Calculated properties

According to PBE+D3, holmium manganite [#185] has an a-axis length of 6.076 Å and a c-axis lattice parameter of 11.456 Å. When HoMnO3 (P63cm) is measured, a = 6.14, c = 11.415 Å (polycrystal, X-ray diffraction).
According to GGA-PBE, NaLiHSiB3O8 [P21/c] has a B_0 of 53 GPa.
According to vdW-DF-cx, Sn2Na3ClF6 [#167] has an E_f of -2.4 eV per atom.
According to revTPSS, hcp Tc [P63/mmc] has a cell volume per atom of 14 A^3/atom. Measurements on it find a volume of 14.30 Å³/atom (diffraction).
According to vdW-DF-cx, AlZr3 [#221] has a spin magnetic moment of Zr of 0.00 μB.
According to SCAN, tetragonal AIS has an a-axis length of 5.873 Å and a c-axis lattice parameter of 11.311 Å. In experiments on AgInS2 (I-42d), a = 5.828, c = 11.19 Å (chalcopyrite, L.T., 298 K).
According to vdW-DF-cx, sodium bromate [#198] has a cell volume per atom of 15 A^3/atom. In the lab, NaBrO3 (P213) shows a volume of 15.09 Å³/atom (diffraction).
At the r2SCANh level, samarium orthochromite [#62] shows an E_f of -3.2 eV per atom.
At the r2SCAN+rVV10 level, BaY2ZnO5 [Pnma] shows a static dielectric constant ε_0 of 18. In the lab, it shows a static permittivity of 15.4 (ceramic, at 10 GHz).
According to GGA-PBE, AlVTe2O8 [P21/c] has a cell volume per atom of 14 A^3/atom. Measurements on AlVTe2O8 (P21/c) find a volume of 13.05 Å³/atom (298 K, diffraction).
At the OFR2 level, Nb3Au [Pm-3n] shows a spin magnetic moment of Nb of 0.00 μB.
At the LAK level, hexagonal zinc(II) sulfide shows a C33 of 154 GPa, a C44 of 32.1 GPa and a C66 of 40.6 GPa. Experimentally, it has a C33 of 140 GPa (single crystal, ultrasonic), a C44 of 28.6 GPa and a C66 of 32.4 GPa.